First-principles data

r2SCAN predicts that Mn<sub>3</sub>FeIr<sub>6</sub> in No. 139 has a volume of 14 Å³/atom.
Experiment gives Ge (Fd-3m) a volume of 22.64 Å³/atom (298 K, diffraction). PBE gives diamond-cubic Ge in Fd-3m a volume of 24 Å³/atom.
r2SCAN+rVV10 predicts that TlScS<sub>2</sub> in No. 194 has a volume of 23 Å³/atom.
In experiments on SrCuSn2 (Cmcm), the volume is 25.24 Å³/atom (diffraction). PBE predicts that SrCuSn<sub>2</sub> in No. 63 has a volume of 26 Å³/atom.
HSE06+D3 predicts that lutetium oxyfluoride in No. 166 has a volume of 12 Å³/atom.
r2SCAN+rVV10 predicts that ζ-Ta<sub>4</sub>C<sub>3</sub> in No. 166 has a volume of 12 Å³/atom.
r2SCAN predicts that Lu<sub>2</sub>Au<sub>2</sub>Sn in No. 136 has a volume of 22 Å³/atom.
HSE06 gives Tl<sub>2</sub>MnPdF<sub>6</sub> in No. 123 a volume of 16 Å³/atom.
r2SCAN+rVV10 predicts that CsNbTe3 in P63/mmc has a volume of 36 Å³/atom.
r2SCAN predicts that DyRh4In3 in I4/mmm, tetragonal has a volume of 17 Å³/atom.
r2SCAN+U gives Be<sub>2</sub>NiFeO<sub>4</sub> in No. 164 a volume of 9 Å³/atom.
r2SCAN+rVV10 predicts that CuRhNb<sub>2</sub>O<sub>8</sub> in No. 44 has a volume of 11 Å³/atom.
r2SCAN predicts that TiFeNi2 in P63/mmc has a volume of 12 Å³/atom.
r2SCAN predicts that Lu2Sc3Cu5Ge5 in R3m has a volume of 17 Å³/atom.
In the lab, AuPb2 (I4/mcm) shows a volume of 25.13 Å³/atom (diffraction). r2SCAN gives AuPb<sub>2</sub> in No. 62 a volume of 29 Å³/atom.
r2SCAN+D4 gives Si2H6BrCl in P-1 a volume of 17 Å³/atom.
r2SCAN gives Hf<sub>2</sub>Ni<sub>2</sub>PbBi in No. 122 a volume of 20 Å³/atom.
r2SCAN+rVV10 predicts that BiCdO2I in P4/mmm has a volume of 20 Å³/atom.
r2SCAN+rVV10 gives Sc<sub>2</sub>Be<sub>3</sub>C<sub>3</sub> in No. 194 a volume of 10 Å³/atom.
HSEsol predicts that Li<sub>4</sub>BaCaTe<sub>4</sub> in No. 10 has a volume of 28 Å³/atom.
Measurements on MgAl2S4 (Pnma) find a volume of 19.10 Å³/atom (diffraction). r2SCAN gives MgAl2S4 in P-42c a volume of 29 Å³/atom.
When As2O3 (P21/c) is measured, the volume is 15.30 Å³/atom (diffraction). r2SCAN+D4 predicts that As2O3 in C2 has a volume of 16 Å³/atom.
PBEsol gives Ni<sub>4</sub>SiB in No. 174 a volume of 10 Å³/atom.
In the lab, GaO(OH) (Pnma) shows a volume of 8.19 Å³/atom (diffraction). HSE06 predicts that beta-gallium oxyhydroxide has a volume of 8 Å³/atom.